Calculations on Hf3ZrO8 in P-42m (-2.25% biaxial strain in the (001) plane) with WC yield a hole mass (harmonic mean over directions) of 1.221 m_e. Calculations on WCrAlC in P63mc with r²SCAN yield a density of states within about 0.2 eV of the Fermi level of 0.649 states/eV per atom. With SevenNet-l3i5 (machine-learned potential), we obtain for NaCrN2 in I-42d (-1.6% biaxial strain in the (001) plane) a volume of 13 Å³/atom. With GGA-PBEsol, we obtain for SnSiO4 in P2 (-1.6% biaxial strain in the (100) plane) a calculated smallest direct gap of 2.209 eV. With MACE-MPA-0+D3(BJ) (machine-learned potential), we obtain for WS3 in P-421m a volume of 26 Å³/atom. Calculations on Ba<sub>3</sub>ZrSn<sub>2</sub>O<sub>9</sub> in P-3m1 with HSE06@PBE yield a calculated smallest direct gap of 4.395 eV. Calculations on cesium cadmium bromide in P6<sub>3</sub>/mmc with HSE06@PBE yield a calculated band gap of 4.1 eV. Experiment gives it an optical gap of 4.1 eV (experimental value quoted from earlier work). Calculations on Mn<sub>3</sub>Co<sub>3</sub>Pt<sub>2</sub> in P4mm (under biaxial strain of +1% in the (001) plane) with MACE-MPA-0 (machine-learned potential) (remark: not the ground state) yield a volume of 13 Å³/atom. With PET-MAD-S 1.6 (machine-learned potential), we obtain for ordered ZnS<sub>0.6</sub>Te<sub>0.4</sub> in R3m a shear modulus (Hill average) of 29.74 GPa, a Young's modulus (Hill average) of 76.63 GPa, an elastic constant C11 of 105.0 GPa, an elastic constant C12 of 38.90 GPa, an elastic constant C13 of 34.74 GPa and an elastic constant C33 of 116.4 GPa. Calculations on hexagonal zinc sulfide with MACE-MPA-0 (machine-learned potential) yield a volume of 20 Å³/atom. In experiments on ZnS (P63mc), the volume is 19.81 Å³/atom (diffraction). With SevenNet-0 (machine-learned potential), we obtain for ordered W<sub>0.5</sub>Mo<sub>0.5</sub>N in Pmm2 a volume of 10 Å³/atom. Calculations on Ca6As2Cl3Br3 in P-4m2 with PBE0 yield a calculated smallest direct gap of 3.258 eV. Calculations on ordered Zr<sub>0.5</sub>Ti<sub>0.5</sub>S<sub>2</sub> in P-3m1 (biaxially strained by +2.4% in the (0001) plane, cell otherwise fixed) with DFT-LDA (remark: without LO-TO splitting) yield a top optical phonon of 356 cm-1. With GGA-PBE, we obtain for ordered Sr<sub>0.5</sub>Ca<sub>0.5</sub>MnBi<sub>2</sub> in P4mm (remark: not the ground state) a net moment of 1.0 μB/atom. Calculations on γ-silver sulfide iodide with GW (G0W0 from PBE) yield a calculated smallest direct gap of 1.342 eV. When Ag3SI (α, Im-3m) is measured, the optical gap is 1.47 eV (298 K, quenched, photoacoustic spectroscopy). With rev-vdW-DF2, we obtain for ordered W<sub>0.25</sub>Mo<sub>0.75</sub>Se<sub>2</sub> in Pmm2 (+0.75% axial strain in the [100] direction) a volume of 21 Å³/atom. Calculations on Cd3ZnTe2Se2 in Amm2 (-1.2% uniaxial strain along [001]) with vdW-DF-cx yield a hole mass (harmonic mean over directions) of 0.163 m_e, an energy relative to the unstrained cell of 0.238 meV/atom and a uniaxial stress, positive in tension of -0.246 GPa. With r²SCAN+rVV10, we obtain for Ge4SSeTe2 in Pm an energy of formation of -0.1 eV/atom. Calculations on an isolated sheet of ordered Zr<sub>0.5</sub>Ti<sub>0.5</sub>Se<sub>2</sub> with DFT-LDA yield a density of states at the Fermi level of 0.141 states/eV per atom. With HSE06@PBE, we obtain for GaAlO<sub>3</sub> in Pmn2<sub>1</sub> a calculated smallest direct gap of 4.335 eV. In the lab, GaAlO3 (alloy, R-3c) shows a band gap of 6.45 eV (film, XPS energy-loss onset). With MACE-MPA-0 (machine-learned potential), we obtain for ScGaAl<sub>2</sub>S<sub>6</sub> in R3 a volume of 19 Å³/atom. Calculations on trigonal HfWMo2N4 in P3m1 (at a pressure of 7.5 GPa) with GGA-PBEsol yield a density of states within about 0.2 eV of the Fermi level of 0.346 states/eV per atom. With r²SCAN+rVV10, we obtain for Ca<sub>2</sub>Mn<sub>2</sub>N in P4/mmm (under biaxial strain of -1% in the (001) plane) a net moment of 0.0 μB/atom. Calculations on Al<sub>5</sub>N<sub>2</sub>PAs<sub>2</sub> in R3m (-0.8% axial strain in the [0001] direction) with GGA-PBE yield a volume of 17 Å³/atom.